{"formula": "NbPI", "sg": "P6̄m2", "case": "biaxial ε∥ = +1%, (0001) plane", "xc": "PBE+D3(BJ)", "density of states within about 0.2 eV of the Fermi level [states/eV per atom]": 1.054, "energy relative to the unstrained cell [meV/atom]": 1.291, "mean in-plane stress, positive in tension [GPa]": 0.595}
{"formula": "Pb₂ZrTiO₆", "sg": "P4/mmm", "xc": "LDA", "hole mass (harmonic mean over directions) [m_e]": 0.435}
{"formula": "BeZnO2", "sg": "I-42d", "xc": "PBE", "formation energy [eV/atom]": -2.1}
{"formula": "CuAgCl₂", "sg": "P4/mmm", "case": "in the NaAgCl₂ lattice", "xc": "PET-MAD-S 1.6 (machine-learned potential)", "lowest optical phonon at the zone centre (negative if imaginary) [cm⁻¹]": -131.2}
{"formula": "Y3Sc2AlN6", "sg": "P3m1", "case": "-1% biaxial strain in the (0001) plane", "xc": "PBE", "lattice constant a [Å]": 3.268, "lattice constant c [Å]": 16.12, "density [g/cm³]": 5.210, "mean distance to the nearest neighbour [Å]": 2.293, "shortest distance from Y to its first shell of neighbours [Å]": 2.375, "longest distance from Y to its first shell of neighbours [Å]": 2.388}
{"formula": "In2S3", "sg": "R-3c", "case": "+3% biaxial strain in the (11-20) plane, other dimensions held", "xc": "PET-OMat-S (machine-learned potential)", "energy relative to the unstrained cell [meV/atom]": 17.78, "mean in-plane stress, positive in tension [GPa]": 3.853}
{"formula": "hexagonal NiTe", "case": "-1% [0001] uniaxial strain", "xc": "PBEsol", "mean transverse strain [%]": 0.290}
{"formula": "Ga₂TeSe", "sg": "P6̄m2", "xc": "PBE0@PBE", "theoretical smallest direct gap [eV]": 1.353, "experimental value": "GaTe0.5Se0.5 (alloy, monoclinic, C2/m): band gap = 1.8 eV (nanostructure, photoluminescence)"}
{"formula": "La₂RuAlO₆", "sg": "R3̄", "xc": "PBE", "net magnetic moment [μB/atom]": 0.1}
{"formula": "stannite-type Cu₂ZnSnSe₄", "xc": "r2SCAN", "volume [Å³/atom]": 23, "experimental value": "volume = 22.93 Å³/atom (diffraction)"}
{"formula": "InGa₂AlP₄", "sg": "Amm2", "case": "biaxial ε∥ = -2%, (100) plane", "xc": "PBEsol", "remark": "doubtful", "static dielectric constant": 12}
{"formula": "Co₂CuAl₃", "sg": "C2/m", "case": "biaxial ε∥ = -3.6%, (001) plane", "xc": "PBE", "volume [Å³/atom]": 12}